Q: What does PBEsol give for a (001)-oriented surface of AgAu₄ (Immm) (22.1 Å film)?
A: The calculated bandgap energy is 0.00 eV.

Q: What does PBE+D3(BJ) give for the (110) surface of α-CsCl (Pm-3m) (11.5 Å film)?
A: The calculated bandgap energy is 4.46 eV.
When bulk CsCl (Pm-3m) is measured, the band gap is 8.3 eV.

Task: estimate the PET-OMat-S (machine-learned potential) result for VTaN₂ (P6̄).
Answer: cell volume per atom 10.6 Å^3/atom

Task: estimate the PBEsol result for a (101̄0)-oriented surface of SnGe (P6₃mc) (7.5 Å film, hydrogen-capped).
Answer: ionisation energy 4.50 eV

Task: estimate the PBEsol result for a N-for-O substitution in CoPdOS (R3m) (1 in 7).
Answer: density of states within about 0.4 eV of the Fermi energy 0.575 states/eV per atom

Q: What does r2SCAN+D3(BJ)-ATM give for neutral antisite P on the C sublattice in Mo₃Ti₃C₂P₄ (P3̄m1) (48-atom cell)?
A: The density of states within about 0.4 eV of the Fermi energy is 0.407 states/eV per atom.

Q: What does rev-vdW-DF2 give for a neutral Sn-on-S antisite in 2H-SnS2 (P-3m1) (under +1% of biaxial strain in the (0001) plane, 27-atom cell, Sn-rich) (remark: doubtful: it includes the strain energy of another functional's geometry)?
A: The defect formation energy is 1.35 eV.

Q: What does PBE give for a (0001)-oriented surface of SnO₂ (P3₂21) (10.4 Å film)?
A: The ionisation energy is 7.30 eV.
Experimentally, SnO2 (P42/mnm) has an ionisation energy of 7.9 eV (valence band maximum relative to vacuum).

Task: estimate the PBEsol result for a (001)-oriented surface of orthorhombic ZrSrO₃ (Pnma) (5.8 Å film).
Answer: nearest-neighbor distance averaged over all atoms 2.079 angstrom, height difference between the highest and lowest nuclei in the film 4.708 angstrom and minimum distance between any two atoms 1.932 angstrom

Task: estimate the PBEsol result for Rb₃Cs₃Cl₃I₂Br (Cmm2).
Answer: cell volume per atom 36.3 Å^3/atom

Task: estimate the r2SCAN result for an In-for-Cu substitution (site 2 of 3) in Cu₅Sn₂Te₇ (C2) (20% In).
Answer: density of states within about 0.4 eV of the Fermi energy 0.289 states/eV per atom

Task: estimate the PBE result for a neutral O vacancy (next to 1 Hf and 2 Ti) in HfTi2GeO8 (P2/m) (24-atom cell, from the pure elements).
Answer: defect formation energy 5.29 eV

Q: What does PBEsol give for NbTaLiNaO₆ (R3)?
A: The density ρ is 5.556 g/cc, the nearest-neighbor distance averaged over all atoms is 1.975 angstrom, the a is 5.278 angstrom, the length of lattice vector c is 14.86 angstrom, the mean bond length at the Nb site for 3-fold coordination is 1.904 angstrom and the mean bond length at the Ta site for 3-fold coordination is 1.900 angstrom.

Task: estimate the LDA result for a sheet of Ge2SSe (P21/m) (1 layer).
Answer: ionisation energy 4.93 eV
Experimentally, Ge2SSe (alloy, Pnma) has an ionisation energy of 5.6 eV (XPS).

Task: estimate the PET-OMat-S+D3(BJ) (machine-learned potential) result for neutral antisite In on the S sublattice in Ga₃InSe₃S (P3m1) (32-atom cell, from the pure elements).
Answer: defect formation energy 3.07 eV

Task: estimate the rev-vdW-DF2 result for a sheet of CrSiTe3 (R-3) (2 layers).
Answer: total magnetic moment per atom 0.60 μ_B/atom

Q: What does PBE give for a (001)-oriented surface of ZrSi2-type HfSi₂ (5.5 Å film) (remark: doubtful: it includes the strain energy of another functional's geometry)?
A: The E_surf is 1.61 J/m2.

Task: estimate the r2SCAN result for a neutral Al vacancy defect (site 5 of 6) in Al₂PAs (P3m1) (48-atom cell, from the pure elements).
Answer: defect formation energy 5.08 eV

Q: What does r2SCAN give for a neutral Al vacancy (next to 1 As and 3 Sb) in Al3PAsSb (P3m1) (24-atom cell, from the pure elements) (remark: doubtful)?
A: The defect formation energy is 2.41 eV.

Task: estimate the PBE result for a (110)-oriented surface of tetragonal InAgSe₂ (8.8 Å film).
Answer: ionisation energy 5.61 eV

Q: What does PBEsol give for HgNa₂SI (P4/mmm) (remark: doubtful: it includes the strain energy of another functional's geometry)?
A: The formation enthalpy is -0.85 eV per atom.

Q: What does HSE06@PBE give for a (110)-oriented surface of θ-Al₂O₃ (5.7 Å film)?
A: The ionisation energy is 8.50 eV.

Task: estimate the PBEsol result for a (010)-oriented surface of AlCu₃ (P2₁/m) (4.0 Å film) (remark: doubtful).
Answer: density of states within about 0.2 eV of the Fermi energy 0.392 states/eV per atom

Q: What does PBEsol+D3(BJ) give for vacancy-ordered double perovskite SnCs₂Cl₆ (Fm3̄m)?
A: The calculated Eg^dir is 2.580 eV.
Measurements on it find an optical gap of 4.4 eV (cubic vacancy-ordered perovskite, powder, optical absorption).